Computed values

According to r²SCAN, rhombohedral ZnBe3Te4 [R3m] has a ρ of 5.19 g cm⁻³, an energy above the convex hull of competing phases of 22 meV/atom and a cohesive energy (E_coh) of 3.21 eV per atom.
According to r²SCAN, Y2FeC2 [Pnma] has a magnetic moment of 0.13 μB/atom.
According to at 0 K, r²SCAN+rVV10, hexagonal Sr(SH)I [P63mc] has a maximum rij^S of 4.10 pm/V, a largest n³r at constant strain of 24.9 pm/V and a constant-strain n³r normalised by the permittivity along the field for the most favourable direction of 3.64 pm/V.
At the HSE level, trigonal magnesium antimonate (MgSb2O6) [P-31m] shows a volume per atom of 11.7 Å³/atom. In experiments on MgSb2O6 (P42/mnm), the volume is 10.97 Å³/atom (diffraction).
According to Boltzmann equation in r²SCAN+rVV10, with Pb's mass set to 118.7, triclinic PbAu2F8 [P-1] (temperature: 300, mass of: Pb, mass: 118.7) has an average lattice thermal conductivity at 300 K (BTE, r2SCAN) with the atomic mass of one element changed of 2.16 W/(m K), a lattice thermal conductivity along the most conductive direction at 300 K (BTE, r2SCAN, atomic mass of one element changed) of 3.51 W/(m K), a lowest directional κL at 300 K (r2SCAN, phonon BTE, mass of one element altered) of 1.05 W/(m K), a κL,max/κL,min at 300 K (r²SCAN, BTE, mass of one element modified) of 3.35, a mean phonon thermal conductivity of the isotopically pure crystal at 300 K from the Boltzmann transport equation in r2SCAN, with the mass of one element altered of 2.16 W/(m K) and an average frequency-normalised phonon broadening at 300 K from Boltzmann transport in r2SCAN with a modified mass for one element of 4.23 %.
According to HSE06, on the structure from r²SCAN+U, trigonal Mg2VO3 [P-3m1] has an electronic contribution to the dielectric constant of 3.73.
According to optB86b-vdW, Er2O2(CN2) [P-3m1] (remark: 4f levels left out) has a computed energy band gap of 3.91 eV.
According to HSEsol, of the electrons alone, at long wavelengths, chalcopyrite MgSnAs2 [I-42d] has a n_max − n_min of 0.111 and a refraction index of 3.044.
At the r²SCAN level, rhombohedral Sc4Ni3Ga [R-3m] shows a volume per atom of 16.4 Å³/atom.
At the r²SCAN level, orthorhombic WSi [Cmcm] shows a root-mean-square Fermi speed ⟨v_F²⟩^(1/2) of 4.95 10⁵ m/s, an ωp,a of 3.45 eV, an ωp (E ∥ b) of 4.43 eV and a ħω_p,c of 3.78 eV.
According to r²SCAN+rVV10, tetragonal ordered AlAs0.5P0.5 [I-42d] has a shear modulus G of 48 GPa and a modulus of elasticity of 121 GPa.
At the r²SCAN level, orthorhombic Fe3Zn [Cmmm] shows a K0 of 154 GPa.
According to r²SCAN, α-magnesium pyrovanadate [P21/c] has an E_form of -2.78 eV per atom. As measured, Mg2V2O7 (phase not stated) has a formation enthalpy of -2836 kJ/mol (298 K).
According to r²SCAN, CuAu-ordered Ga0.5Al0.5As [P-4m2] has a r2SCAN-calculated ε_inf of 9.73.
At the r²SCAN+rVV10 level, monoclinic CaBi4O9 [P2/c] shows a shear modulus G of 43 GPa and a modulus of elasticity of 109 GPa.
According to Boltzmann equation in r²SCAN, Mg2Si [Fm-3m] has a coherence fraction κC/(κP + κC) at 300 K from r2SCAN BTE calculations of 1.00 %, a highest-to-lowest directional ratio of lattice thermal conductivity κl at 300 K obtained by solving the BTE with r2SCAN force constants of 1.00, a lowest directional κL at 300 K (r2SCAN, phonon BTE) of 12.44 W/(m K), a mean phonon Γ/ω at 300 K (r2SCAN BTE) of 1.40 % and a κl,avg at T = 300 K (r²SCAN) of 12.4 W/(m K). Experiment gives it a thermal conductivity of 8 W/(m K) (300 K, lattice part, approximate).